According to LAK, NiMgF4 (space group Cmmm) has a net magnetization of 0.3 μ_B/atom. In experiments on In0.5Ga0.5N (alloy, wurtzite, P63mc), the band gap is 1.75 eV (film, 295 K, optical absorption). According to r2SCANh, GaInN2 (space group P-4m2) has a calculated lowest direct bandgap of 1.322 eV. At the r2SCAN meta-GGA level, In4Ga2As3Sb3 (space group Amm2) (+6.75% shear strain between [100] and [010]) shows a density of states within about 0.4 eV of the Fermi energy of 0.288 states/eV per atom. In the lab, FeP (Pnma) shows a density of 6.07 g/cm³ (orthorhombic) and a = 5.79 Å (oP8, on the paper's own axes). At the DFT (PBEsol) level, murashkoite (FeP) shows a crystal density of 6.574 g cm⁻³, a mean nearest-neighbor separation of 2.207 angstrom, a unit-cell edge length a of 5.104 angstrom, a lattice parameter b of 3.007 angstrom, a cell length c of 5.716 angstrom and an average nearest-neighbor distance at the 6-coordinate P site of 2.264 angstrom. At the DFT (PBEsol) level, PdNiCo10Fe2Mn2 (space group I4/mmm) (biaxial ε∥ = +1%, (001) plane) shows a mean atomic volume of 11 Å^3/atom. At the SevenNet-0 (machine-learned potential) level, Zr2SnPbO6 (space group P4/mmm) shows a GH of 64.82 GPa, a modulus of elasticity (Hill average) of 171.4 GPa, an elastic constant C11 of 292.8 GPa, an elastic constant C12 of 96.75 GPa, an elastic constant C13 of 93.89 GPa and an elastic constant C33 of 294.6 GPa. According to DFT (PBEsol), perovskite MgGeO3 (space group Pnma) (+1% biaxial strain in the (001) plane) has a longest Mg bond length in the first coordination shell of 2.117 angstrom and a strain perpendicular to the (001) plane of -0.655 %. According to rev-vdW-DF2, Sn2CGe (space group P-6m2) has a formation energy from the elements of 1.3 eV per atom. According to HSE06@PBE, Ge3Si3N8 (space group P-6) (biaxial ε∥ = +0.75%, (0001) plane) has a calculated band gap of 4.3 eV. When Cu2ZnSnS4 (I-4) is measured, the volume is 20.02 Å³/atom (293 K, diffraction). At the DFT (PBEsol) level, Cu2ZnSnS4 (space group I-4) shows a mean atomic volume of 19 Å^3/atom. According to DFT (PBE), NiFeO2 (space group P4/mmm) has a unit-cell edge length a of 3.051 angstrom, a cell length c of 4.211 angstrom, a crystal density of 6.207 g cm⁻³, a mean nearest-neighbor separation of 2.106 angstrom, a distance from iron to the closest atom in its first coordination shell of 2.106 angstrom and a longest Fe bond length in the first coordination shell of 2.157 angstrom. At the r2SCAN meta-GGA level, an atomically thin sheet of MoWTe4 shows a density of states within about 0.2 eV of the Fermi energy of 0.159 states/eV per atom.